When Ni0.5Pt0.5 (alloy, Fm-3m) is measured, the ordered moment is 0.28 μB (for Ni, magnetic diffuse neutron scattering). CuAu-type NiPt was studied in AM05, where its density of states within about 0.2 eV of the Fermi level equals 1.490 states/eV per atom, its mean Fermi velocity equals 3.160 10⁵ m/s, its spin polarisation near the Fermi level equals -52.32 % and its largest spin moment on one atom equals 0.767 μB.

Within vdW-DF-cx, CuO (P42/mmc) (at 8 GPa) is found to have a density of states within about 0.2 eV of the Fermi level of 0.569 states/eV per atom and a mean Fermi velocity of 2.906 10⁵ m/s.

Within SCAN, MoReSe4 (P-6m2) (under 1.5 GPa) is found to have a density of states within about 0.2 eV of the Fermi level of 0.513 states/eV per atom.

A sheet of CuSnO2 (biaxial in-plane strain ε = +1.5%) was studied in DFT (PBE) (remark: doubtful), where its density of states within about 0.2 eV of the Fermi level equals 0.298 states/eV per atom and its mean in-plane stress, positive in tension equals 1.411 N/m.

Within r2SCAN meta-GGA, CuPt (P4/mmm) (under 6 GPa) (remark: doubtful) is found to have a density of states within about 0.2 eV of the Fermi level of 0.807 states/eV per atom.

Within vdW-DF-cx, cubic Laves phase lanthanum dialuminide (Fd-3m) is found to have a density of states within about 0.2 eV of the Fermi level of 0.649 states/eV per atom.

Within DFT (PBE), LaNi2Si (R-3m) is found to have a density of states within about 0.2 eV of the Fermi level of 0.744 states/eV per atom and a mean Fermi velocity of 4.191 10⁵ m/s.

Within DFT (PBEsol), a sheet of TaMoSe4 (+3% uniaxial strain in its plane, at right angles to a shortest lattice vector) is found to have a density of states within about 0.2 eV of the Fermi level of 0.547 states/eV per atom.

Pt2PdNiGe4 (Pm) was studied in WC, where its density of states within about 0.2 eV of the Fermi level equals 0.300 states/eV per atom.

TaNb2N3 (P-3m1) was studied in rSCAN, where its density of states within about 0.2 eV of the Fermi level equals 0.435 states/eV per atom.

Ti4Ru2CN (P-3m1) was studied in rSCAN, where its density of states within about 0.2 eV of the Fermi level equals 0.472 states/eV per atom.

Within revPBE, VFeC (P3m1) (+0.8% uniaxial strain along [0001]) is found to have a density of states within about 0.2 eV of the Fermi level of 0.917 states/eV per atom, a mean Fermi velocity of 2.242 10⁵ m/s, a spin polarisation near the Fermi level of 20.99 %, a largest spin moment on one atom of 1.348 μB, an energy relative to the unstrained cell of 0.502 meV/atom and a uniaxial stress, positive in tension of 2.175 GPa.